Nb₂CSb MAX phase; DFT (PBEsol); elastic stiffness coefficient c33 284.2 GPa; elastic stiffness coefficient c44 116.5 GPa; νH 0.313; polycrystalline longitudinal elastic wave velocity vl 5.903 km s⁻¹; polycrystalline shear wave velocity 3.082 km s⁻¹; θD^el 411.6 K
BaHfAs₂O₈ in C2/m, cell parameters taken from BaHfP₂O₈; r²SCAN+D3(BJ); relative permittivity εr (electronic contribution, averaged over directions) 3.111; directionally averaged long-wavelength refractive index 1.764
cadmium(II) selenide in Fm-3m, -1% (001) biaxial strain; DFT (PBEsol) (remark: without LO-TO splitting); highest phonon wavenumber at q = 0 (without LO–TO splitting) 114 cm^-1 [lab value: unstrained CdSe (wurtzite, P63mc): zone-centre TO phonon = 174 cm⁻¹ (E1, Raman)]
iron monosilicide in P6/mmm; r²SCAN+rVV10 (remark: doubtful); near-EF spin polarization -38.53 %
La₂Pb₂S₃OCl₂ in Pm; DFT (PBEsol); mean atomic volume 29.3 Å^3/atom
Mn₄ZnAl in Cmmm; hybrid DFT (HSE06); frequency of the lowest Γ-point optical mode (negative values denote imaginary frequencies) 187.0 cm^-1
Mg₃Hg₂SSe₄ in R3m; DFT (PBEsol); mean atomic volume 26.5 Å^3/atom
Ti₃VC₂ in R-3m; DFT (PBEsol); N(E) within ~0.4 eV of EF 0.680 states/eV per atom; G_Hill 69.97 GPa; VRH Young's modulus 183.4 GPa; elastic stiffness coefficient c11 335.6 GPa; elastic stiffness coefficient c12 99.54 GPa; elastic stiffness coefficient c13 84.64 GPa
FrNa4Br5 in Immm; DFT (r2SCAN); theoretical band-gap energy 4.35 eV
Ge4S3Te in C2/m; PET-OMAD-S (machine-learned potential); mean atomic volume 20.7 Å^3/atom
PbCO₂Cl in C2/m, -1% (010) biaxial strain; DFT (r2SCAN); unit cell dimension a 5.871 angstrom; unit-cell edge length b 5.939 angstrom; lattice constant c 9.379 angstrom; volumetric mass density 5.850 g/cc; mean NN distance 1.859 angstrom; shortest Pb nearest-neighbour distance 2.508 angstrom [lab value: PbCO2Cl (C2/m): a = 5.941, b = 5.871, c = 9.421 Å (powder X-ray diffraction, on the paper's own axes)]
HgSiN2 in I-42d; DFT (PBEsol); B0 186 GPa
MgPt₂Cd in I4/mmm; DFT (r2SCAN) (remark: without LO-TO splitting); highest phonon wavenumber at q = 0 (without LO–TO splitting) 271 cm^-1
cadmium aluminum sulfide in I4/m; LDA+SOC (remark: doubtful: it includes the strain energy of another functional's geometry); E_f -0.95 eV per atom
tetragonal Ru₂Ge₃; PET-OMat-S (machine-learned potential); mean atomic volume 15.6 Å^3/atom [lab value: volume = 14.76 Å³/atom (diffraction)]
Ga₃AlP₄ in R3m, uniaxial strain ∥ [0001]: -0.8%; DFT (r2SCAN); E(ε) − E(0) 0.813 meV per atom; applied uniaxial stress (σ > 0 for tension) -1.385 GPa
MgHfO3 in Cmcm; MACE-MPA-0 (machine-learned potential) (remark: without LO-TO splitting); highest phonon wavenumber at q = 0 (without LO–TO splitting) 683 cm^-1
CaNi₂PdZn₂ in P-3m1; HSE03; mean atomic volume 16.3 Å^3/atom
L21 Co₂FeAl, -1% (001) biaxial strain; HISS; theoretical band-gap energy 0.00 eV
LaIr₅Al₂ in I4/mmm; DFT (PBEsol); frequency of the lowest Γ-point optical mode (negative values denote imaginary frequencies) 76.06 cm^-1
SrAg₄P₂ in R-3m; DFT (PBEsol); frequency of the lowest Γ-point optical mode (negative values denote imaginary frequencies) 53.36 cm^-1
Ga2AlAsTe3 in Cm; r²SCAN+SOC; mean atomic volume 29.0 Å^3/atom
TiLiB in Cmcm; DFT (PBEsol); N(E) within ~0.2 eV of EF 0.658 states/eV per atom; G_Hill 36.36 GPa; VRH Young's modulus 88.06 GPa; νH 0.211; polycrystalline longitudinal elastic wave velocity vl 5.934 km s⁻¹; polycrystalline shear wave velocity 3.592 km s⁻¹
ZrPd₂Au in I4/mmm, pressurized to 5 GPa; HISS+SOC; N(E) within ~0.2 eV of EF 0.264 states/eV per atom; Fermi-surface average of vF 7.168 10⁵ m/s
B₄AsSb₃ in I-42m; PET-OMAD-S (machine-learned potential); E_f 0.29 eV per atom
Li₇O₂Cl₃ in I4/mmm; AM05; theoretical direct gap Eg,dir 5.274 eV
SiSSe in Ima2; B1WC; theoretical band-gap energy 3.54 eV
RbIn₂BiI₆ in R3; DFT (r2SCAN) (remark: without LO-TO splitting); highest phonon wavenumber at q = 0 (without LO–TO splitting) 106 cm^-1
VF₂Cl₂ in P2/c; LDA+U; total magnetic moment per atom 0.20 μB/atom
Pb₄SiGe₃ in P3m1, -2.25% (10-10) biaxial strain, out-of-plane dimension fixed; DFT (PBEsol); N(E) within ~0.2 eV of EF 0.169 states/eV per atom; E(ε) − E(0) 10.59 meV per atom; average in-plane normal stress (+ tensile, − compressive) -2.559 GPa
dibismuth tritelluride in R-3c; r²SCAN+D4 (remark: without LO-TO splitting); highest phonon wavenumber at q = 0 (without LO–TO splitting) 128 cm^-1 [lab value: Bi2Te3 (R-3m): highest zone-centre phonon = 134 cm⁻¹ (single crystal, 298 K, A1g Raman mode, bulk, Raman spectroscopy)]
Nb₃Pd₂ in I4/mmm, -3% (001) biaxial strain; hybrid DFT (HSE06); mean atomic volume 15.7 Å^3/atom